First-principles data

Al2AuNi (P3m1, trigonal); PBEsol+DMFT; largest lasting magnetic moment of any d shell in the paramagnetic regime: 0.078 μB; largest instantaneous d-shell magnetic moment: 0.959 μB; quasiparticle mass enhancement factor m*/mb: 1.227
PtSnHfSe6 (R3, rhombohedral), under biaxial strain of -1.2% in the (0001) plane; rVV10; strain-induced change in total energy: 2.293 meV/atom; mean in-plane normal stress in the tension-positive convention: -1.213 GPa
Al6PAs5 (P3m1, trigonal); r2SCAN; lowest zone-center optical phonon frequency (negative if imaginary): 48.03 cm-1; lattice thermal conductivity (κxx + κyy + κzz)/3 at 300 K: 57.53 W/mK; κL (⊥ c, 300 K): 67.12 W/mK; direction-averaged lattice contribution to the thermal conductivity at 300 K with every element isotopically pure: 57.53 W/mK
NbV3C2N2 (Pmm2, orthorhombic); PET-OMat-S (machine-learned potential); Hill shear modulus: 192.6 GPa; aggregate Young's modulus Y (VRH): 479.5 GPa; isotropic Poisson ratio (VRH): 0.244; longitudinal sound speed in the polycrystalline material: 9.382 km/s; vt (polycrystal): 5.456 km/s; elastic-constant Debye temperature TD: 849.4 K
Pt2PdTe3Se3 (R3, rhombohedral); MACE-MPA-0 (machine-learned potential); formation energy per atom: -0.4 eV/atom
BeHgGeTe4 (I-4); HSE06; lattice parameter a: 6.092 angstrom; length of lattice vector c: 11.46 angstrom; density: 6.186 g/cm3; mean nearest-neighbor separation: 2.534 angstrom
Pd5NiHf3Mg3 (Cmm2, orthorhombic); HSE06; calculated band gap: 0.0 eV
NiCo2Pt (P4/mmm); EAM (force field); Hill shear modulus: 58.15 GPa; aggregate Young's modulus Y (VRH): 158.9 GPa; elastic constant C11: 235.1 GPa; elastic constant C12: 176.3 GPa; elastic constant C13: 178.6 GPa; elastic constant C33: 241.4 GPa
ZnBaO2 (P3121, trigonal), under uniaxial strain of -2.4% in the [0001] direction; MACE-MPA-0+D3(BJ) (machine-learned potential); volume per atom: 17 A^3/atom [observed: unstrained ZnBaO2 (P3121): volume 16.84 Å³/atom (diffraction)]
BiScO3 (Cc, monoclinic), under biaxial strain of +1.5% in the (100) plane; HISS+SOC; calculated band gap: 4.1 eV
SnSb2Te4 (R-3m), +2.4% biaxial strain in the (0001) plane; LDA (remark: without LO-TO splitting); highest Γ-point phonon frequency: 157 cm-1 [observed: unstrained SnSb2Te4 (R-3m): highest zone-centre phonon 160.9 cm⁻¹ (Raman scattering)]
AlNaH4 (Cmcm, orthorhombic); PBEsol; electron effective mass m*: 0.77 m₀
Zn2MgSe3 (Imm2, orthorhombic); AM05; formation energy per atom: -0.8 eV/atom
MnSe (R-3m, rhombohedral); r2SCAN; highest spin moment of any atom: 4.458 μB
InGa2AlSb3As (Amm2); PET-MAD-S 1.6 (machine-learned potential); compression modulus: 50 GPa
InGa3P3As (R3m), -0.5% biaxial strain in the (0001) plane; r2SCAN (remark: without LO-TO splitting); highest Γ-point phonon frequency: 372 cm-1